GGA-PBE run on ZrTa2WC4 (space group Cmmm) finished: volume = 11.4 Å³/atom
r²SCAN run on SnO2 (space group P6222) finished: volume = 22.8 Å³/atom; vs observed: SnO2 (P42/mnm): volume 11.91 Å³/atom (diffraction)
MACE-MPA-0 (machine-learned potential) run on Fe2GaO4 (space group Imma), -1% biaxial strain in the (100) plane finished: energy relative to the unstrained cell = 1.590 meV/atom, mean in-plane stress, positive in tension = -2.209 GPa
DFT-LDA run on orthorhombic dinickel germanide finished: density of states within about 0.4 eV of the Fermi level = 0.489 states/eV per atom
GFN1-xTB (tight binding) run on orthorhombic Ge5Si (space group Imm2, #44), biaxial ε_∥ = -0.5%, (001) plane (remark: without LO-TO splitting) finished: top optical phonon = 315 cm-1
DFT-LDA run on Ga3PAsSb (space group P3m1) finished: density = 5.232 g/cm³, mean distance to the nearest neighbour = 2.415 Å, lattice constant a = 4.025 Å, lattice constant c = 9.884 Å, mean distance from the Ga site to its 4 nearest neighbours = 2.469 Å
r²SCAN run on tetragonal monostrontium ruthenate (space group I4/mcm, #140), under uniaxial strain of +2.4% in the [100] direction finished: net moment = 0.40 μB/atom; vs observed: unstrained SrRuO3 (orthorhombic perovskite, Pnma): saturation moment per atom 0.28 μB
GGA-PBE run on rhombohedral LaRu2BiO6 (space group R32, #155) finished: net moment = 0.16 μB/atom